ZnCoAsBr (R3m, rhombohedral), (11-20) face, 7.0 Å film
functional: RPBE
remark: doubtful: it includes the strain energy of another functional's geometry
surface energy σ: -0.01 J m⁻²

Zr3CN2 (P-1, triclinic), neutral N monovacancy (site 3 of 3), 24-atom cell, from the pure elements
functional: DFT-PBE
formation enthalpy: 3.19 eV

ordered In0.25Ga0.25Al0.5Sb (Pm, monoclinic)
functional: DFT-PBEsol
Debye temperature from elastic constants: 244.5 K

ordered InP0.5Sb0.5 (P3m1, trigonal), neutral antisite Sb on the In sublattice (next to 1 P and 3 Sb), 36-atom cell
functional: DFT (r2SCAN)
remark: doubtful
total magnetization of the cell: 0.248 Bohr magnetons
highest spin magnetic moment among all atomic sites: 0.059 Bohr magnetons

ordered CuIn0.5Al0.5O2 (P-3m1, trigonal)
functional: DFT (LDA)
remark: doubtful: it includes the strain energy of another functional's geometry
heat of formation: -1.70 eV atom⁻¹

MnNi (R-3m, rhombohedral), (10-10) face, 4.9 Å film
functional: DFT-PBE
remark: doubtful
WF: 4.24 eV

CsCl-type HgLi
functional: DFT-PBEsol
D(E) averaged from about 0.4 eV below to about 0.4 eV above E_F: 0.312 states/eV per atom

ordered Hf0.25Zr0.75O2 (I-42m, tetragonal), neutral Zr monovacancy (site 1 of 2), 24-atom cell
functional: DFT-PBEsol
mean outward displacement of first-shell atoms from the defect site: 0.222 Å
largest displacement magnitude among host-lattice atoms: 0.295 Å

HfZrCN (R3m, rhombohedral), neutral C monovacancy, 28-atom cell, from the pure elements
functional: MACE-MPA-0 (machine-learned potential)
formation enthalpy: 1.95 eV

SnGeSb2Te5 (Cm, monoclinic), neutral interstitial Li atom, 36-atom cell, from the pure elements
functional: DFT-PBE
remark: doubtful: it includes the strain energy of another functional's geometry
formation enthalpy: -1.59 eV

Mg3P2O8 (R-3m)
functional: DFT-PBEsol
remark: doubtful
hole effective mass m_h* harmonically averaged over directions: 2.338 m₀

Sn2GeSeTe2 (P3m1, trigonal), (11-20) face, 4.3 Å film
functional: DFT (r2SCAN)
IP: 4.92 eV

β-LiAl (Fd-3m), In substituting for Li, 1 in 16
functional: r²SCAN+D4
D(E) averaged from about 0.4 eV below to about 0.4 eV above E_F: 0.182 states/eV per atom

wurtzite AlN (P63mc, hexagonal), (10-10) face, 10.8 Å film
functional: HSE06+D3(BJ)
IP: 6.50 eV
experiment: AlN (P63mc): ionisation energy = 9.5 eV (air-exposed epitaxial film, unchanged after sputter and anneal, synchrotron ARUPS)

ordered Al0.5Sc0.25Ga0.25N (Cm, monoclinic)
functional: DFT-PBEsol
density: 4.997 g/cc
mean nearest-neighbour distance: 2.049 Å
a-axis length: 9.824 Å
b: 2.985 Å
unit-cell parameter c: 5.174 Å
∠(a, c) of the conventional cell: 100.2 °

GeSi2N4 (Pm, monoclinic)
functional: DFT-PBEsol
calculated largest E_g near the Fermi energy: 3.554 eV
calculated ε(lowest unoccupied) − ε(highest occupied): 3.554 eV

Zn2BeS2Te (Imm2, orthorhombic), neutral Te monovacancy, 30-atom cell
functional: PBE+D3(BJ)
calculated largest E_g near the Fermi energy: 1.841 eV
calculated ε(lowest unoccupied) − ε(highest occupied): 1.841 eV

AlAgLi2 (F-43m, cubic)
functional: DFT (LDA)
D(E) averaged from about 0.4 eV below to about 0.4 eV above E_F: 0.337 states/eV per atom

Ga4In3P5As2 (Cm, monoclinic)
functional: r²SCAN+D4
calculated largest E_g near the Fermi energy: 1.230 eV
calculated ε(lowest unoccupied) − ε(highest occupied): 1.230 eV

Co3Ni3P4 (Pmm2)
functional: DFT-PBE
atomic volume: 11.8 Å^3/atom

t-HfO2, (100) face, 3.5 Å film
functional: DFT (r2SCAN)
surface energy σ: 1.09 J m⁻²

ordered GaTe0.5Se0.5 (P63mc, hexagonal), nanosheet, 1 layer
functional: PBE+D3(BJ)
calculated bandgap: 1.25 eV
experiment: GaTe0.5Se0.5 (alloy, monoclinic, C2/m): band gap = 1.8 eV (nanostructure, photoluminescence)

ordered SnSSe0.5Te0.5 (Cm, monoclinic)
functional: DFT (LDA)
D(E) averaged from about 0.4 eV below to about 0.4 eV above E_F: 0.204 states/eV per atom

NbScSe4 (P2/m, monoclinic), nanosheet, 2 layers
functional: rev-vdW-DF2
WF: 5.89 eV